Computed values

| Formula | Space group | Case | measured | Theory | Remark | Result |
|---|---|---|---|---|---|---|
| Au | Fm-3m | - | volume 16.96 Å³/atom (diffraction) | PBEsol | - | volume 17.0 Å³/atom |
| V2ZrHfS8 | P2/m | ferromagnetic | - | PBE+D3(BJ) | - | density of states within about 0.4 eV of the Fermi level 0.490 states/eV per atom; spin polarisation near the Fermi level 68.03 %; largest spin moment on one atom 1.049 μB |
| Hg2P3Cl | C2/c | ε_[100] = +1.6%, uniaxial | - | PBEsol | - | longest distance from Hg to its first shell of neighbours 2.472 Å; mean transverse strain -0.629 % |
| AlGaAsSb | R3m | - | - | HSE06@PBE | - | computed band gap 1.05 eV |
| AlGa2BAs4 | Pm | under 6 GPa pressure | - | LDA | - | computed band gap 0.50 eV |
| ZrTaSi4 | C2/m | - | - | r2SCAN | - | mean distance from the Ta site to its 10 nearest neighbours 2.741 Å |
| AlInGaN3 | Imm2 | - | - | MACE-MPA-0 (machine-learned potential) | - | volume 10.5 Å³/atom |
| Mo3Nb | P2/m | - | - | AM05 | - | volume 15.8 Å³/atom |
| ordered Hf0.5Ti0.5Si | P21/m | - | - | PBE | - | volume 16.1 Å³/atom |
| rutile MgF2 | P42/mnm | ε_[100] = -4.5%, uniaxial | unstrained MgF2 (P42/mnm): volume 10.73 Å³/atom (diffraction) | WC | - | volume 11.0 Å³/atom |
| MgCu2-type Pd2Ba | - | - | - | PBE | - | shear modulus (Hill average) 25.89 GPa; Young's modulus (Hill average) 69.32 GPa; elastic constant C11 97.49 GPa; elastic constant C12 58.85 GPa; elastic constant C44 31.49 GPa; Poisson's ratio (Hill average) 0.339 |
| NbZrCN | P4/mmm | - | - | r2SCAN | - | density of states within about 0.2 eV of the Fermi level 0.371 states/eV per atom; mean Fermi velocity 7.664 10⁵ m/s; shear modulus (Hill average) 177.2 GPa; Young's modulus (Hill average) 439.1 GPa; elastic constant C11 530.1 GPa; elastic constant C12 216.4 GPa |
| VTiHfN3 | P3m1 | - | - | SevenNet-l3i5 (machine-learned potential) | - | shear modulus (Hill average) 87.23 GPa; Young's modulus (Hill average) 234.5 GPa; elastic constant C11 363.5 GPa; elastic constant C12 209.6 GPa; elastic constant C13 195.9 GPa; elastic constant C33 335.4 GPa |
| Bi | Pm-3m | under 10 GPa pressure | - | LAK | - | mean Fermi velocity 18.58 10⁵ m/s |
| Pd2NiZn | Pmm2 | - | - | PBE | - | magnetic moment 0.07 μB/atom |
| AlIn2Cu3O6 | C2/m | - | - | optB88-vdW | doubtful | hole mass (harmonic mean over directions) 4.375 m_e |
| Zr5C2O3 | R-3m | - | - | LDA | - | density of states within about 0.2 eV of the Fermi level 0.391 states/eV per atom |
| CoFe | R-3m | - | CoFe (Pm-3m): volume 11.66 Å³/atom (diffraction) | PET-OMat-S (machine-learned potential) | - | volume 11.3 Å³/atom |
| rock-salt SnP | Fm-3m | -4.5% uniaxial strain along [001] | - | PBE+D3(BJ) | - | volume 20.3 Å³/atom |
| Y2GaInN4 | I-4m2 | - | - | PBEsol | - | formation energy -1.07 eV/atom |
| InNi2Ge | Fm-3m | - | - | PBE | - | density of states within about 0.2 eV of the Fermi level 0.415 states/eV per atom; mean Fermi velocity 5.811 10⁵ m/s |
| Sc2Bi2SeS3Te2 | - | 2D sheet | - | PBE | - | mean distance to the nearest neighbour 2.697 Å; height between the outermost atoms 6.719 Å; lattice constant a 4.073 Å; lattice constant b 7.151 Å; mean distance from the Sc site to its 3 nearest neighbours 2.572 Å |
| CrTa2C3 | C2/m | constrained to the Ta2WC3 lattice | - | PBEsol | - | magnetic moment 0.33 μB/atom |
| 6H-SiC | P63mc | - | density 3.217 g/cm³ (6H, X-ray), a = 3.08, c = 15.07 Å (moissanite, 6 formula units per cell) | PBE | - | density 3.175 g/cm³; mean distance to the nearest neighbour 1.894 Å; lattice constant a 3.094 Å; lattice constant c 15.18 Å; shortest distance from Si to another atom 1.893 Å |
| AlTiAs | Fdd2 | (001) plane strained biaxially by +3.6% | - | PBEsol | - | computed band gap 0.00 eV |
| ZrSn3S4Se4 | P3m1 | - | - | LDA | doubtful: the gap is so narrow that the bands may be crossed or inverted | computed smallest direct gap 0.648 eV |
| Mn2ScSr4O9 | Fmm2 | - | - | r2SCAN | - | largest spin moment on one atom 3.350 μB |
| Nb3TaAs2P2 | Cm | ε_[100] = -0.8%, uniaxial | - | PET-OMat-S (machine-learned potential) | - | volume 16.9 Å³/atom |
| cubic CsGeBr3 | Pm-3m | at 0.5 GPa | - | PET-OMat-S (machine-learned potential) | - | volume 34.7 Å³/atom |
| Al3AsSb2 | Imm2 | +2.4% biaxial strain in the (001) plane, other dimensions held | - | LDA | - | mean distance to the nearest neighbour 2.559 Å; shortest distance from Sb to its first shell of neighbours 2.672 Å; longest distance from Sb to its first shell of neighbours 2.698 Å |
| GeSiN2O | Cc | (001) plane strained biaxially by -1.5% | - | PBE | - | electron effective mass 0.43 m_e |
| HfNI | - | 2D sheet, +2% in-plane biaxial strain | - | PBE | - | electron affinity 4.22 eV |